Crystal, Space group, System, Functional, Mean atomic volume [Å³/atom], experimental value
hexagonal HfCuIn, P6₃mc, -, DFT-LDA, 18, -
tetragonal MoCuNi₂, I4/mmm, -, HISS, 12, -
monoclinic ordered Hf₀.₅Zr₀.₅O₂, P2₁/m, -, DFT-LDA, 11, -
LuGeS, P4/nmm, -, PET-MAD-S 1.6 (machine-learned potential), 20, -
tetragonal Ag₂ScGe, P4/mmm, -, MS0, 18, -
C54 titanium digermanide, -, biaxially strained by -1% in the (001) plane, HSE, 15, unstrained TiGe2 (Fddd): volume = 15.97 Å³/atom (diffraction)
Tl2AgRhH6, P-3m1, -, LAK, 16, -
monoclinic Nb₂Ti₂CN, Pm, -, r²SCAN, 13, -
LiGaS2, I-42d, -, r²SCAN+SOC, 20, LiGaS2 (Pna21): volume = 19.90 Å³/atom (diffraction)
Co2PdPt5, I4/mmm, +2.4% uniaxial strain along [001], r²SCAN+rVV10, 14, -
hexagonal RuAl₅, P-62m, -, optB88-vdW, 15, -
rhombohedral PdNiO₂, R-3m, biaxially strained by -1% in the (0001) plane, r²SCAN+SOC, 10, -
hexagonal BaCu₂, P6/mmm, -, r²SCAN, 25, -
Sr2Cu3Sn, R-3m, -, vdW-DF2, 24, -
HfZrRu2Sb2, P-4m2, -, GGA-PBEsol, 20, -
orthorhombic ordered Ge₀.₅Sn₀.₅, Pmma, -, TPSS, 30, -